First-principles data

At the PBE level, thallium lead vanadium sulfide (TlPbVS4) (I222) shows an atomic volume of 32 Å^3/atom.
According to DD-r2SCANH with spin-orbit coupling, tetragonal perovskite strontium zirconate has a lowest direct band-to-band transition energy minus band gap in DD-r2SCANH of 0.06 eV.
At the PBE+U level, lithium cobalt manganese oxide (LiCoMnO4) (Imma) shows an atomic volume of 10 Å^3/atom.
At the PBE level, stishovite (SiO2) (P42/mnm) shows a formation energy per atom of -2.6 eV/atom. In experiments on SiO2 (P42/mnm), the formation enthalpy is -874.4 kJ/mol (stishovite, 298 K).
According to r²SCAN, ruthenium boride (Ru7B3) (P63mc) (NM calculation) has an atomic volume of 11 Å^3/atom. Measurements on Ru7B3 (P63mc) find a volume of 11.37 Å³/atom (diffraction).
At the an optimally tuned hybrid (PBE-based) level, Ge1 N4 Sn1 Zn2 (I-42m) shows a tuned percentage of short-range HF exchange of 19.8 % and a Wannier spread Ω of the orbital used for tuning of 1.55 Å².
According to PBE, scandium hafnium oxide (Sc2Hf5O13) (P1) has an atomic volume of 12 Å^3/atom.
At the r²SCAN level, lanthanum yttrium osmium phosphide (LaYOs4P4) (P4/mmm) shows a density of 10.91 g/cm³, an energy relative to competing phases of 53 meV atom⁻¹, an atomization energy per atom of 6.28 eV/atom and a N(E_F) of 0.35 per eV per atom.
According to an optimally tuned hybrid (PBE-based), Ge1 N2 Na2 (Ibam) has a tuned percentage of short-range HF exchange of 21.7 % and a Wannier spread Ω of the orbital used for tuning of 1.53 Å².
According to r2SCAN+rVV10, sodium iron oxide (Na5Fe4O8) (P1) has a theoretical band gap of 0.1 eV.
According to r2SCAN+U, cerium yttrium scandium oxide (CeYSc2O6) (Pmn21) (remark: the magnetic order is undecided) has an energy by which FM order is favored over the best competing order of 0.0 meV per magnetic atom.
At the r2SCAN+rVV10 level, CsKCl2 (I41/amd) shows an atomic volume of 36 Å^3/atom.
According to r²SCAN, B2 Ni7 P5 Ta7 (Amm2) has a density of 11.98 g/cm³, an energy relative to competing phases of 33 meV atom⁻¹, an atomization energy per atom of 6.34 eV/atom and a N(E_F) of 0.35 per eV per atom.
According to r2SCAN+rVV10, barium strontium mercury oxide (BaSrHg2O4) (P-3m1) has a formation energy per atom of -1.8 eV/atom.
According to r2SCAN+U, manganese protactinium oxide (MnPa2O6) (Cmcm) has a largest site-resolved magnetic moment of 4.36 μB, a magnetisation μ_0M of 0.00 T and an energy by which FM order is favored over the best competing order of -1 meV per magnetic atom.
According to PBE, aluminum metaborate (AlB3O6) (C2) has a formation energy per atom of -2.5 eV/atom.
According to r2SCANh, thallium yttrium selenide (TlYSe2) (R-3m) has a formation energy per atom of -1.7 eV/atom.
At the r²SCAN level, uranium oxide (U4O7) (P-43m) shows a largest site-resolved magnetic moment of 1.92 μB, a magnetisation μ_0M of 0.71 T, an absolute DOS spin polarization at E_F of 95 % and an energy by which FM order is favored over the best competing order of 42 meV per magnetic atom.
According to r²SCAN, intermetallic YCo13 (Fm-3c) has a largest site-resolved magnetic moment of 1.92 μB, a magnetisation μ_0M of 1.52 T, an absolute DOS spin polarization at E_F of 73 % and an energy by which FM order is favored over the best competing order of 178 meV per magnetic atom.
According to r²SCAN, nickel cobalt selenide (Ni2CoSe4) (C2/m) has a largest site-resolved magnetic moment of 1.06 μB, a magnetisation μ_0M of 0.00 T and an absolute DOS spin polarization at E_F of 0.0 %.
According to PBE, Na2MnVF6 (P21/c) has a formation energy per atom of -2.5 eV/atom.
According to r²SCAN, cesium terbium cadmium telluride (CsTbCdTe3) (Cmcm) has a formation energy per atom of -1.3 eV/atom.
According to r²SCAN, ErCuSi (P63/mmc) has a density of 7.99 g/cm³, an energy relative to competing phases of -57 meV atom⁻¹ and a N(E_F) of 0.32 per eV per atom.
At the HSE06 level, Ba3Zr2Os2O12 (Pn-3m) shows a theoretical band gap of 1.4 eV.